Calculated properties

Calculations on ordered In0.75Ga0.25Se0.5S0.5 (space group P3m1) ((0001) plane strained biaxially by -4.5%, remaining dimensions unchanged) with PET-OMAD-S+D3(BJ) (machine-learned potential) yield an E_strained − E_unstrained of 37.60 meV atom⁻¹ and an average in-plane normal stress (+ tensile, − compressive) of -5.897 GPa. With DFT (PBEsol), we obtain for CuAgInSn (space group P3m1) ((10-10)-plane biaxial strain: +3%) an atomic volume of 21 Å^3/atom. Calculations on HfZr2Si3C6 (space group P31m) with MACE-MPA-0 (machine-learned potential) yield an atomic volume of 13 Å^3/atom. With DFT (PBEsol), we obtain for CrNbN2 (space group Fd-3m) a magnetization M of 0.5 μB/atom. With HSE06@PBE, we obtain for B3 AlP a calculated energy gap of 2.3 eV. As measured, it has a band gap of 2.45 eV (zincblende, 298 K, indirect). Calculations on ordered Cd0.5Hg0.5Se0.5Te0.5 (space group P3m1) ((0001)-plane biaxial strain: -3%) with DFT (PBE) yield an atomic volume of 32 Å^3/atom. Calculations on ordered Sn0.2Ge0.8Se0.2Te0.8 (space group Cm) with r2SCAN+rVV10 yield a harmonic mean of the directional hole effective masses of 0.174 m0. Calculations on Cu2SiO3 (space group Cmc21) with DFT (PBE) yield an average electron effective mass of 0.73 m0. With DFT (PBE), we obtain for LiCuMn2O4 (space group P-1) ((001)-plane biaxial strain: -1.2%) a magnetization M of 1.0 μB/atom. With DFT (PBE), we obtain for ordered In0.2Sc0.8N (space group R-3m) a density ρ of 5.137 g cm⁻³, a mean nearest-neighbor separation of 2.264 angstrom, an a-axis length of 3.226 angstrom, a c-axis lattice parameter of 39.23 angstrom and an average In-site bond length (6 nearest neighbors) of 2.326 angstrom. Calculations on L12 MgAg3 ((001) plane strained biaxially by +1.5%, remaining dimensions unchanged) with TPSS yield a N(E) within ~0.2 eV of EF of 0.292 states/eV per atom, an average vF of 12.59 10⁵ m/s, an E_strained − E_unstrained of 4.619 meV atom⁻¹ and an average in-plane normal stress (+ tensile, − compressive) of 2.681 GPa. With DFT (PBE), we obtain for RuNiAl2 (space group P4/mmm) (-0.5% axial strain in the [100] direction) a N(E) within ~0.2 eV of EF of 0.344 states/eV per atom and an average vF of 5.340 10⁵ m/s. With DFT-LDA, we obtain for cinnabar-type HgSe (space group P3221) a ΘD (elastic) of 162.7 K. As measured, HgSe (F-43m) has a Debye temperature of 151 K (from elastic constants, 10 MHz pulse-echo elastic constants). Calculations on Al2Se2Te (space group R3m) with PBE+D3(BJ) yield a calculated energy gap of 0.0 eV. Calculations on FePt2Ni (space group P4/mmm) (+2.25% shear, axes [100] and [001]) with DFT (PBE) yield a mean nearest-neighbor separation of 2.642 angstrom, a d_min(Pt–first shell) of 2.642 angstrom and a longest Pt–neighbour distance in the first coordination sphere of 2.733 angstrom. Calculations on TiMoCN (space group P3m1) with r2SCAN meta-GGA yield an atomic volume of 10 Å^3/atom.